DFT results

Sc2ZnGa5 in Pbam
functional: DFT-r2SCAN
E_form: -0.52 eV per atom

Ga2Pt2Mg in P-3m1, trigonal
functional: DFT-r2SCAN
calculated E_g: 0.00 eV

Hg3Cd8MoTe12 in P1
functional: r2SCAN+rVV10
shear modulus G: 9 GPa
tensile modulus: 26 GPa

Ba3Si2As4 in C2/c, monoclinic, H in an interstitial position
functional: the study of a defect (r2SCAN, against HSE06's band edges)
defect formation energy E_f (E_F at midgap, most favorable chemical potentials): 1.11 eV

TaBi3O7 in P-1, triclinic
functional: DFT-r2SCAN
magnetic moment: 0.00 μB/atom

NbAgRb2Se4 in Fddd, orthorhombic
functional: r2SCAN+rVV10
calculated direct band gap: 2.08 eV

PtPd2Ti2 in Cmcm, orthorhombic
functional: DFT-r2SCAN
ΔE_ads(OH) at the r²SCAN level: -2.07 eV

MnPd2 in Pnma, (210) surface
functional: DFT-r2SCAN
WF: 4.66 eV

rhombohedral TiBaO3 in R3m, rhombohedral
functional: r2SCAN+rVV10
bulk modulus: 125 GPa
measured: bulk modulus = 124 GPa (rhombohedral perovskite, 175 K, high-pressure neutron powder diffraction)

Pb2LaNa (111) in P4/mmm, tetragonal
functional: DFT-r2SCAN
surface energy: 0.59 J/m^2

HgAg2GeTe3S in P1, triclinic
functional: r2SCAN+rVV10
calculated E_g: 0.63 eV

CaFe2O4-type Y2SrO4
functional: HSEsol
calculated direct band gap: 5.24 eV
calculated band gap with SOC: 5.24 eV
density: 5.51 g cm⁻³
energy relative to competing phases: -7 meV/atom
measured: band gap = 6.1 eV (vacuum-ultraviolet reflectance), density = 5.28 g/cm³ (polycrystal, 298 K, 98.8% dense, geometric measurement)